We ran RPBE on CuInO2 (copper indium oxide) (#123) (external pressure of 12 GPa) and found that its average DOS within approximately ±0.2 eV of the Fermi level is 0.266 states/eV per atom and its mean Fermi speed is 6.186 10⁵ m/s.
We ran DFT (PBE) on TiGeO4 (#65) ((100)-plane biaxial strain: +2%, cell clamped out of plane) (remark: doubtful) and found that its relative permittivity ε_r (electronic contribution, averaged over directions) is 6.251.
We ran PW91 on L12 Pt3Pb (#221) and found that its average DOS within approximately ±0.2 eV of the Fermi level is 0.291 states/eV per atom, its polycrystalline shear modulus in the Voigt-Reuss-Hill approximation is 44.75 GPa, its E_VRH is 123.5 GPa, its elastic modulus C11 is 211.6 GPa, its elastic modulus C12 is 149.9 GPa and its elastic modulus C44 is 57.40 GPa.
When Nb2AsP (#8) (+1% [001] uniaxial strain) is calculated with DFT (PBEsol), the calculated E_gap is 0.0 eV.
In experiments on GaI3O9 (P63), the volume is 14.56 Å³/atom (290 K, diffraction). When GaI3O9 (#173) is calculated with DFT-LDA (remark: doubtful: it relaxed to a cell whose proportions differ from the given one's by over 8%), the average volume per atom is 13 Å³ per atom.
We ran DFT (PBE) on SrFeSnBi (#139) and found that its average DOS within approximately ±0.2 eV of the Fermi level is 1.052 states/eV per atom and its largest single-site spin moment (m_max) is 2.362 μB.
We ran PET-MAD-S 1.6 (machine-learned potential) on Ag5FCl4 (#139) and found that its average volume per atom is 21 Å³ per atom.
When Ca2VN3 (#15) (+2.25% (001) biaxial strain) is calculated with r²SCAN+D3(BJ)-ATM, the relative permittivity ε_r (electronic contribution, averaged over directions) is 6.298 and the zero-frequency electronic refractive index (directional average) is 2.510.
We ran rev-vdW-DF2 on GeBi3SbS7 (P3m1) and found that its calculated E_gap is 0.5 eV.
When Pb2SnTiO6 (#99) is calculated with DFT (PBE), the lowest zone-center optical phonon frequency (negative if imaginary) is 30.35 1/cm, the relative permittivity ε_r (electronic contribution, averaged over directions) is 5.921, the zero-frequency electronic refractive index (directional average) is 2.433 and the n_e − n_o is -0.103.
We ran r2SCAN meta-GGA on SrMnSbF (P4/nmm) (-0.75% biaxial strain in the (001) plane) and found that its largest single-site spin moment (m_max) is 4.083 μB, its E_strained − E_unstrained is 0.696 meV/atom and its average in-plane stress (σ_xx + σ_yy)/2 (tensile > 0) is -0.613 GPa.
We ran PW91 on Ga2AlAs3 (#119) and found that its longitudinal sound speed in the polycrystalline material is 5.076 km s⁻¹, its polycrystalline shear wave velocity is 2.982 km s⁻¹ and its Debye temperature from elastic constants is 342.9 K.
In experiments on unstrained Ga2PAs (alloy, F-43m), the band gap is 2.0 eV (300 K). We ran HSE06 hybrid DFT on CuPt-ordered Ga2PAs (+1.6% [0001] uniaxial strain) and found that its calculated E_gap is 1.5 eV.
We ran WC on Pt4Bi7Sb (#146) and found that its average DOS within approximately ±0.4 eV of the Fermi level is 0.365 states/eV per atom.
When a sheet of HfSn2S5Se (+0.75% biaxial strain in its plane) is calculated with r2SCAN meta-GGA, the calculated min. direct gap is 1.607 eV.
When Al3PAs2 (#156) (+1.5% (0001) biaxial strain) is calculated with PBE+D3(BJ), the E_strained − E_unstrained is 5.192 meV/atom and the average in-plane stress (σ_xx + σ_yy)/2 (tensile > 0) is 2.465 GPa.
When GaIn2N3 (#156) is calculated with PET-OMAD-S (machine-learned potential), the average volume per atom is 14 Å³ per atom.
We ran r²SCAN+rVV10 on Ga3AlP3As (#8) and found that its calculated min. direct gap is 1.921 eV.
We ran DFT (PBE) on In5PAs2Sb2 (#44) (-1.5% (001) biaxial strain) and found that its lattice parameter a is 4.404 Å, its b is 21.98 Å, its lattice parameter c is 6.417 Å, its theoretical density is 5.338 g cm⁻³, its mean nearest-neighbour (NN) spacing is 2.669 Å and its d_min(Sb–first shell) is 2.818 Å.
We ran rev-vdW-DF2 on Ge2SSe (#31) ((010)-plane biaxial strain: +2.4%, cell clamped out of plane) and found that its mean nearest-neighbour (NN) spacing is 2.518 Å, its d_min(Se–first shell) is 2.593 Å and its maximum first-shell bond length around selenium is 2.606 Å.
Experimentally, Mg (P63/mmc) has a volume of 23.79 Å³/atom (diffraction). When body-centered cubic magnesium metal is calculated with DFT (PBEsol), the average volume per atom is 22 Å³ per atom.
Experimentally, ZrPtGe (Pnma) at ambient pressure has a volume of 16.91 Å³/atom (295 K, diffraction). When ZrPtGe (#216) (external pressure of 2 GPa) is calculated with SCAN, the average volume per atom is 19 Å³ per atom.
Measurements on unstrained CoSi2 (Fm-3m) find a volume of 12.87 Å³/atom (diffraction). When fluorite-type CoSi2 (Fm-3m) (-2% biaxial strain in the (001) plane) is calculated with DFT-LDA, the average volume per atom is 12 Å³ per atom.
When Ti2SiGeN4O2 (#1) (+1% (001) biaxial strain) is calculated with PBE0, the calculated E_gap is 4.5 eV.